Computed values

Crystal & Symmetry & System & Theory & Remark & Computed band gap [eV] & measured \\
\hline
gold(I) chloride (AuCl) & Cmme, orthorhombic & - & HSE06 & - & 2.8 & - \\
SrZnO2 & P4/mmm & - & HSE06 & - & 0.6 & SrZnO2 (Pnma): band gap = 3.95 eV (nanostructure, optical absorption edge) \\
sodium antimony disulfide (NaSbS$_{2}$) & Pm, monoclinic & - & r²SCAN & - & 0.4 & NaSbS2 (C2/c): optical gap = 1.73 eV (at room temperature, by diffuse reflectance, on a powder) \\
ordered GeI$_{1.5}$Br$_{0.5}$ & R-3m, rhombohedral & - & HSE06 & - & 2.4 & - \\
LiBiTi2O6 & R3 & - & r²SCAN & - & 3.1 & - \\
orthorhombic perovskite samarium scandate & - & - & HSE06 & 4f levels left out & 6.2 & SmScO3 (Pnma): optical gap = 5.55 eV (from extrapolating the direct absorption edge, at an unstated temperature, by spectroscopic ellipsometry, on a film) \\
ZnGeO3 & R-3c & - & HSE06 & - & 3.8 & - \\
SnBrF & Pmn2$_{1}$, orthorhombic & - & r2SCAN+rVV10 & - & 2.6 & - \\
cubic perovskite barium metasilicate & - & - & HSE06 & - & 3.3 & - \\
HgPtS$_{2}$ & C2/m, monoclinic & start: r²SCAN & GW (G0W0@r2SCAN) & - & 1.6 & - \\
LuTeCl & Cmcm, orthorhombic & - & HSE06+D3 & - & 1.6 & - \\
SrPdP & P-6m2, hexagonal & - & PBEsol & - & 0.0 & - \\
CsPb$_{2}$Ta$_{3}$O$_{10}$ & Amm2, orthorhombic & - & HSE06 & - & 3.6 & - \\
NaHg2O2Br & P6222 & - & HSE06 & - & 3.0 & - \\
BaCa2GeF2 & P-3m1 & - & DD-r2SCANH with spin-orbit coupling & - & 1.5 & - \\
potassium borohydride (KBH$_{4}$) & F-43m, cubic & - & r²SCAN & - & 6.7 & - \\
MgIn2Te4 & I-4 & start: r²SCAN & GW (G0W0@r2SCAN) & - & 2.4 & - \\
hafnium oxysulfide (HfOS) & P2$_{1}$3, cubic & - & HSE06 & - & 4.0 & - \\
AcThBiTe & P4/mmm & - & PBEsol & - & 0.0 & - \\
K$_{5}$Au$_{2}$AsO$_{4}$ & P-42m, tetragonal & - & HSE06 & - & 1.3 & - \\
Na$_{2}$ZnH$_{4}$ & I4/mmm, tetragonal & - & r2SCAN+rVV10 & - & 0.9 & - \\
K$_{2}$BiCuCl$_{6}$ & R3, rhombohedral & - & r2SCAN+rVV10 & - & 2.4 & - \\
AgGaBr$_{4}$ & I4$_{1}$/a, tetragonal & - & HSE06 & - & 3.7 & - \\
Zn$_{2}$SCl$_{2}$ & I-4m2, tetragonal & - & HSE06 & - & 4.5 & - \\
RbVCl$_{6}$ & F-43m, cubic & - & r2SCAN+rVV10 & - & 0.9 & - \\
Pd$_{5}$H$_{4}$ & I4/m, tetragonal & - & r²SCAN & - & 0.0 & - \\
Sn$_{2}$(SO$_{4}$)F$_{2}$ & C2/c, monoclinic & - & TASK & - & 5.0 & - \\
TaSbO$_{4}$ & Pna2$_{1}$, orthorhombic & - & an optimally tuned hybrid with spin-orbit coupling & - & 4.5 & band gap = 3.7 eV (powder, diffuse reflectance) \\
LiInSe & Pnma & - & HSE06+D3 & - & 0.7 & - \\
CsSnSb & Imm2, orthorhombic & - & HSE06 & - & 1.2 & - \\
CsSn2F5 & Imm2 & - & r2SCAN+rVV10 & - & 3.7 & - \\
CsMn$_{4}$As$_{3}$ & P4/mmm, tetragonal & - & HSE06 & - & 1.2 & - \\